compound, symmetry, case, measured, functional, remark, result
SrTe (strontium monotelluride), P63/mmc, -, SrTe (Fm-3m): smallest direct gap = 3.6 eV (optical spectroscopy), HSE06 hybrid DFT, -, calculated E_gap 2.63 eV
ordered Sn0.5Ge0.5Se2, C2/m, "+1.5% biaxial strain in the (100) plane, other dimensions held", -, N12-SX, -, calculated E_gap 0.89 eV
Y2AlN3, Immm, -, -, GGA-PBEsol, -, highest Γ-point phonon frequency of the simulation cell 623.7 cm^-1
SrTiO3, R-3, +3% biaxial strain in the (10-10) plane, unstrained SrTiO3 (Pm-3m): volume = 11.91 Å³/atom (diffraction), GGA-PBEsol, -, volume per atom 13.5 Å³ per atom
NaCuHgSnSSe3, P1, -, -, GGA-PBEsol, -, G_VRH 12.33 GPa; Young's modulus (Voigt–Reuss–Hill average) 33.76 GPa; highest Γ-point phonon frequency of the simulation cell 316.7 cm^-1; enthalpy of mixing ΔH_mix from the Cm end members Na2HgSnSSe3 and Cu2HgSnSSe3 12.17 meV per atom; Poisson's ratio (Voigt–Reuss–Hill average) 0.370; polycrystalline longitudinal sound velocity 3.325 km/s
NaNCO, Cmcm, -, -, rVV10, -, lowest optical phonon frequency at Γ (imaginary shown as negative) 90.06 cm^-1
Sr2RuTlO6, Fm-3m, -, -, HSE12s, not the ground state, calculated E_gap 2.36 eV
CoPd2Al3, P-3m1, -, -, EAM (force field), -, volume per atom 15.1 Å³ per atom
ordered Ge0.625Si0.375, R3m, -, -, HSE06 hybrid DFT, -, calculated Eg (direct) 1.338 eV
CoAl2, Cmcm, -, -, PET-OMat-S (machine-learned potential), -, heat of formation -0.37 eV per atom
Na2H4O2BrI, Pmm2, -, -, MACE-MPA-0 (machine-learned potential), -, bulk modulus B0 19 GPa
V7Cu, Im-3m, -, -, DFT-LDA, -, volume per atom 12.3 Å³ per atom
Hf4CN3, P-3m1, -, -, PET-OMat-S (machine-learned potential), -, lowest optical phonon frequency at Γ (imaginary shown as negative) 77.55 cm^-1
ordered W0.5Mo0.5Ge2, Cmmm, -, -, r2SCAN meta-GGA, -, length of lattice vector a 4.697 Å; lattice parameter b 8.186 Å; cell length c 4.696 Å; density 10.49 g cm⁻³; mean nearest-neighbour (NN) spacing 2.667 Å
NiGaP, F-43m, -, -, SOGGA11, without LO-TO splitting, highest phonon wavenumber at q = 0 (without LO–TO splitting) 204 cm^-1
TaW5Mo2, I4/mmm, -, -, HSE06 hybrid DFT, -, heat of formation -0.06 eV per atom
ordered Mg0.5Cd0.5SnBi2, I-4, -, -, SevenNet-l3i5 (machine-learned potential), -, heat of formation 0.05 eV per atom
InGe, P4/mmm, -, -, AM05, -, heat of formation 0.17 eV per atom
Pt2CuAl, Pmmm, -, -, GGA-PBEsol, -, bulk modulus B0 220 GPa
HfZr2O6, Cm, -, -, r2SCAN+D3(BJ), -, heat of formation -3.67 eV per atom
AcAg2BS4, I222, -, -, GGA-PBEsol, -, volume per atom 19.3 Å³ per atom
C2FNO, P-1, -, -, DD-RSH-CAM, -, calculated Eg (direct) 10.14 eV
AgPdAl2, Fm-3m, -, -, HSE06 hybrid DFT, -, average DOS within approximately ±0.2 eV of the Fermi level 0.167 states/eV per atom
cubic antiperovskite Ca3GeO, -, -, volume = 21.14 Å³/atom (diffraction), BLYP, -, volume per atom 21.9 Å³ per atom
Rb2PdOSe, Imm2, -, -, r2SCAN+D3(BJ)-ATM, without LO-TO splitting, highest phonon wavenumber at q = 0 (without LO–TO splitting) 422 cm^-1
elpasolite Rb2NaAlF6, Fm-3m, -, -, HSE06@PBE, -, calculated Eg (direct) 9.489 eV
NbFe2In, Fm-3m, -, -, OFR2, -, heat of formation 0.00 eV per atom
Hf2TiRh, P4/mmm, -, -, WC, -, average DOS within approximately ±0.2 eV of the Fermi level 1.266 states/eV per atom; average vF 2.672 10⁵ m/s
NiCu3In2, P-3m1, +1.2% biaxial strain in the (10-10) plane, -, r2SCAN meta-GGA, -, lowest optical phonon frequency at Γ (imaginary shown as negative) 75.36 cm^-1
Ga2Al2PSbAs2, Fmm2, -, -, PET-OMat-S (machine-learned potential), -, bulk modulus B0 62 GPa
ordered NiSn1.25Ge0.75, P-43m, -, -, PET-OMat-S (machine-learned potential), -, volume per atom 18.9 Å³ per atom
LaGaSe2, P21, +3% biaxial strain in the (001) plane, -, HSE06 hybrid DFT, -, lowest optical phonon frequency at Γ (imaginary shown as negative) 57.81 cm^-1